DFT results

[PET-OMat-S (machine-learned potential)] spinel FeIn2S4: volume = 21.7 Å³ per atom
[SevenNet-l3i5 (machine-learned potential)] FeCo3Si4 (R3) (remark: without LO-TO splitting): highest zone-center phonon = 423 cm⁻¹
[GGA-PBE] WHfO4 (Cmmm), pressurized to 8 GPa: volume = 11.8 Å³ per atom
[GFN1-xTB (tight binding)] NiSi2 (Fm-3m): volume = 15.0 Å³ per atom; vs measured: volume = 13.17 Å³/atom (diffraction)
[GGA-PBE] LaAgOS (P4/nmm): lowest optical phonon at the zone centre (negative if imaginary) = 28.55 cm⁻¹, mean electronic relative permittivity = 6.967, long-wavelength refractive index (mean over directions) = 2.639
[GW (G0W0 from PBE)] wurtzite ZnO: calculated smallest direct gap = 1.886 eV; vs measured: band gap = 3.2 eV (300 K)
[r2SCAN meta-GGA] Pt3NiGe2Si2 (Pm), under uniaxial strain of +2.4% in the [001] direction: density of states within about 0.4 eV of the Fermi level = 0.299 states/eV per atom, energy relative to the unstrained cell = 3.818 meV/atom, uniaxial stress, positive in tension = 3.126 GPa
[PET-OMat-S (machine-learned potential)] ZrTaTi2Ge2Si6 (C2): volume = 15.4 Å³ per atom
[GGA-PBEsol] Mn2RuPtSb2 (Pmn21): magnetic moment = 1.10 μB per atom
[r2SCAN meta-GGA] CoNi4Si10 (I4/m), +2% biaxial strain in the (001) plane, other dimensions held: mean distance to the nearest neighbour = 2.336 Å, shortest distance from Co to its first shell of neighbours = 2.333 Å, longest distance from Co to its first shell of neighbours = 2.333 Å
[GGA-PBEsol] Co2Si (P63/mmc), pressurized to 4 GPa: change in volume = -1.498 %
[DFT-LDA] YCI, ultrathin sheet, ΔL/L_0 = +4.5% along the in-plane direction orthogonal to a shortest lattice vector, other dimensions clamped: density of states within about 0.2 eV of the Fermi level = 0.309 states/eV per atom, energy relative to the unstrained cell = 9.617 meV/atom, uniaxial stress, positive in tension = 2.998 N/m
[PBE+D3(BJ)] Bi3SbS6 (R3m): formation energy = -0.43 eV per atom
[SevenNet-l3i5 (machine-learned potential)] SnGeS2 (R-3m): volume = 22.7 Å³ per atom
[WC] Hf5TiN6 (P4/mmm): density of states within about 0.4 eV of the Fermi level = 0.332 states/eV per atom
[PBE+D3(BJ)] β-GaSe (P63/mmc), -1.2% biaxial strain in the (0001) plane (remark: doubtful): electron effective mass = 0.34 electron masses; vs measured: unstrained GaSe (hexagonal, P63/mmc): electron mass = 0.5 m_e (in the basal plane)